MnP-type iron monoarsenide, under biaxial strain of +1.5% in the (100) plane; SevenNet-l3i5 (machine-learned potential); mean atomic volume: 13.6 Å³/atom; vs expt.: unstrained FeAs (Pnma): volume 13.81 Å³/atom (diffraction)